Calculated properties

compound; symmetry; theory; volume [Å³/atom]; experimental value
rock-salt hafnium(IV) carbide; Fm-3m; PBE; 12.5; -
β-cristobalite SiO2; I-42d; PET-OMAD-S (machine-learned potential); 15.2; SiO2 (P3221): volume 12.56 Å³/atom (diffraction)